{"compound": "CaTiO3 (calcium titanate)", "space_group": "R-3, #148", "lab value": "CaTiO3 (Pnma): field gradient asymmetry 0.75 (for Ca, by solid-state nuclear magnetic resonance, on a powder), quadrupole coupling 2.09 MHz (for Ca, for ⁴³Ca, by solid-state nuclear magnetic resonance, on a powder)", "method": "r2SCAN", "zz component of the Ca electric-field-gradient tensor in its principal axis system [×10²¹ V/m²]": 0.38, "ηQ(Ca)": 0.00, "absolute value of eQV_zz/h at the calcium nucleus [MHz]": 0.372, "position of the highest-frequency peak in the calcium NQR spectrum [MHz]": 0.080, "zz component of the Ti electric-field-gradient tensor in its principal axis system [×10²¹ V/m²]": 1.60, "ηQ(Ti)": 0.00}
{"compound": "Al6Cu5Pd", "space_group": "Cmmm, #65", "method": "r2SCAN", "zz component of the Pd electric-field-gradient tensor in its principal axis system [×10²¹ V/m²]": 0.86, "ηQ(Pd)": 0.40, "absolute value of eQV_zz/h at the palladium nucleus [MHz]": 13.7, "position of the highest-frequency peak in the palladium NQR spectrum [MHz]": 4.00}
{"compound": "YCN2F", "space_group": "P21/m, #11", "method": "r2SCAN", "zz component of the Y electric-field-gradient tensor in its principal axis system [×10²¹ V/m²]": 7.11, "ηQ(Y)": 0.50, "zz component of the C electric-field-gradient tensor in its principal axis system [×10²¹ V/m²]": -4.20, "ηQ(C)": 0.19, "zz component of the F electric-field-gradient tensor in its principal axis system [×10²¹ V/m²]": -3.45, "ηQ(F)": 0.43}
{"compound": "ZnPt2Sc", "space_group": "Pmmn, #59", "method": "r2SCAN", "zz component of the Sc electric-field-gradient tensor in its principal axis system [×10²¹ V/m²]": 1.37, "ηQ(Sc)": 0.06, "absolute value of eQV_zz/h at the scandium nucleus [MHz]": 7.26, "position of the highest-frequency peak in the scandium NQR spectrum [MHz]": 1.56, "zz component of the Zn electric-field-gradient tensor in its principal axis system [×10²¹ V/m²]": 2.52, "ηQ(Zn)": 0.44}
{"compound": "PbCs2I3Cl", "space_group": "Immm, #71", "method": "r2SCAN+rVV10", "zz component of the Cs electric-field-gradient tensor in its principal axis system [×10²¹ V/m²]": -1.67, "ηQ(Cs)": 0.35, "absolute value of eQV_zz/h at the cesium nucleus [MHz]": 0.138, "position of the highest-frequency peak in the cesium NQR spectrum [MHz]": 0.029, "zz component of the Pb electric-field-gradient tensor in its principal axis system [×10²¹ V/m²]": 8.53, "ηQ(Pb)": 0.19}
{"compound": "K3Br2F", "space_group": "Pnma", "method": "r2SCAN+rVV10", "zz component of the F electric-field-gradient tensor in its principal axis system [×10²¹ V/m²]": -0.44, "ηQ(F)": 0.16}
{"compound": "Ga2CoLa", "space_group": "Cmmm, #65", "method": "r2SCAN", "zz component of the La electric-field-gradient tensor in its principal axis system [×10²¹ V/m²]": 7.57, "ηQ(La)": 0.07, "absolute value of eQV_zz/h at the lanthanum nucleus [MHz]": 37.7, "position of the highest-frequency peak in the lanthanum NQR spectrum [MHz]": 8.07, "zz component of the Co electric-field-gradient tensor in its principal axis system [×10²¹ V/m²]": -5.84, "ηQ(Co)": 0.44}
{"compound": "Sr3Rh2Zn4", "space_group": "C2/m", "method": "r2SCAN", "zz component of the Rh electric-field-gradient tensor in its principal axis system [×10²¹ V/m²]": 3.11, "ηQ(Rh)": 0.02}
{"compound": "Rh2Zr13", "space_group": "P-1, #2", "method": "r2SCAN", "zz component of the Rh electric-field-gradient tensor in its principal axis system [×10²¹ V/m²]": 6.97, "ηQ(Rh)": 0.25}
{"compound": "Ir2MgBa3O9", "space_group": "P63/mmc, #194", "method": "r2SCAN", "zz component of the Mg electric-field-gradient tensor in its principal axis system [×10²¹ V/m²]": 0.23, "ηQ(Mg)": 0.16, "absolute value of eQV_zz/h at the magnesium nucleus [MHz]": 1.09, "position of the highest-frequency peak in the magnesium NQR spectrum [MHz]": 0.324}
{"compound": "C8H4B2S6", "space_group": "P21/c, #14", "method": "r2SCAN+rVV10", "zz component of the B electric-field-gradient tensor in its principal axis system [×10²¹ V/m²]": 2.76, "ηQ(B)": 0.86, "absolute value of eQV_zz/h at the boron nucleus [MHz]": 2.71, "position of the highest-frequency peak in the boron NQR spectrum [MHz]": 1.51}
{"compound": "ReRb2I2Br4", "space_group": "I4/m, #87", "method": "r2SCAN+rVV10", "zz component of the Rb electric-field-gradient tensor in its principal axis system [×10²¹ V/m²]": 0.23, "ηQ(Rb)": 0.00, "absolute value of eQV_zz/h at the rubidium nucleus [MHz]": 0.744, "position of the highest-frequency peak in the rubidium NQR spectrum [MHz]": 0.372, "zz component of the Re electric-field-gradient tensor in its principal axis system [×10²¹ V/m²]": 5.54, "ηQ(Re)": 0.00}
{"compound": "NpRhKSe3", "space_group": "P21/m, #11", "method": "r2SCAN+rVV10", "zz component of the K electric-field-gradient tensor in its principal axis system [×10²¹ V/m²]": -0.95, "ηQ(K)": 0.71, "absolute value of eQV_zz/h at the potassium nucleus [MHz]": 1.38, "position of the highest-frequency peak in the potassium NQR spectrum [MHz]": 0.745, "zz component of the Rh electric-field-gradient tensor in its principal axis system [×10²¹ V/m²]": 6.28, "ηQ(Rh)": 0.92}
{"compound": "ZnPd6W", "space_group": "P4/mmm, #123", "method": "r2SCAN", "zz component of the W electric-field-gradient tensor in its principal axis system [×10²¹ V/m²]": 5.95, "ηQ(W)": 0.00, "zz component of the Zn electric-field-gradient tensor in its principal axis system [×10²¹ V/m²]": 1.07, "ηQ(Zn)": 0.00, "absolute value of eQV_zz/h at the zinc nucleus [MHz]": 3.16, "position of the highest-frequency peak in the zinc NQR spectrum [MHz]": 0.947}
{"compound": "ReNa2N3", "space_group": "Cmc21, #36", "method": "r2SCAN", "zz component of the Na electric-field-gradient tensor in its principal axis system [×10²¹ V/m²]": 0.63, "ηQ(Na)": 0.79, "absolute value of eQV_zz/h at the sodium nucleus [MHz]": 1.59, "position of the highest-frequency peak in the sodium NQR spectrum [MHz]": 0.872, "zz component of the Re electric-field-gradient tensor in its principal axis system [×10²¹ V/m²]": 18.0, "ηQ(Re)": 0.38}
{"compound": "CsSbSO4F2", "space_group": "Pna21, #33", "method": "r2SCAN", "zz component of the Cs electric-field-gradient tensor in its principal axis system [×10²¹ V/m²]": 3.63, "ηQ(Cs)": 0.43, "absolute value of eQV_zz/h at the cesium nucleus [MHz]": 0.301, "position of the highest-frequency peak in the cesium NQR spectrum [MHz]": 0.063, "zz component of the Sb electric-field-gradient tensor in its principal axis system [×10²¹ V/m²]": -38.2, "ηQ(Sb)": 0.24}